| formula | symmetry | system | functional | remark | result | measured |
|---|---|---|---|---|---|---|
| VZrCN | P4mm | on the lattice of TiZrCN | GGA-PBEsol | - | n at 589 nm 2.893; n at 193 nm 2.059; k at 193 nm 1.872 | - |
| intermetallic WNbPt2 | Cmmm | - | BLYP | - | calculated electronic band gap 0.00 eV | - |
| CaO (calcium oxide) | P6_3mc | - | GGA-PBEsol | - | calculated minimum direct energy gap 3.736 eV | CaO (NaCl structure, Fm-3m): smallest direct gap 6.88 eV (2 K, at X) |
| CuNiO2 | Pmmm | -1% uniaxial strain along [010] | HISS | - | DOS within ~0.4 eV of E_F 0.214 states/eV per atom | - |
| Sr4CuAuAs2 | P4/mmm | P4/mmm order with 33% unlike pairs | r²SCAN | - | relative energy taking the P4/mmm atomic ordering with 100% unlike-species pairs as zero 123.4 meV/atom | - |
| Sc2ZrCo3 | P4/mmm | - | N12 | doubtful | total magnetic moment per atom 0.11 μB per atom | - |
| Y2BiO2 | I4/mmm | +3.6% uniaxial strain along [100], other dimensions held | GGA-PBEsol | - | DOS within ~0.2 eV of E_F 0.128 states/eV per atom; tension-positive uniaxial stress 4.494 GPa | - |
| Sc2CrMnCSi2 | Cm | Cm order with 33% unlike pairs | r²SCAN | doubtful | density ρ 4.380 g/cc; average nearest-neighbor distance 2.147 Å; cell parameter a 10.33 Å; lattice constant b 10.74 Å; unit cell dimension c 6.649 Å; angle β between the conventional lattice vectors a and c 125.2 degrees | - |
| Sn2TiS3Te3 | P3m1 | on the lattice of Sn2ZrS3Te3 | r²SCAN+rVV10 | doubtful: the average over energy may be far from the value at the Fermi level itself, and can even change the other way | DOS within ~0.2 eV of E_F 0.247 states/eV per atom | - |
| CuCN | P6mm | on the lattice of AuCN | rev-vdW-DF2 | - | strong-absorption onset (α = 10 μm⁻¹) 2.194 eV; power reflection coefficient at 589 nm 21.74 %; n at 589 nm 2.673; k at 589 nm 0.414; n at 193 nm 1.840; k at 193 nm 1.301 | unstrained CuCN (phase not stated): refractive index 1.73 (at 589 nm, least principal value) |
| intermetallic NpIr2 | Fd-3m | - | HSE | - | atomic volume 18.1 Å³ per atom | volume 17.64 Å³/atom (diffraction) |
| intermetallic Pd9NiAg2 | P4/mmm | -3% biaxial strain in the (001) plane | GGA-PBEsol | - | calculated electronic band gap 0.00 eV | - |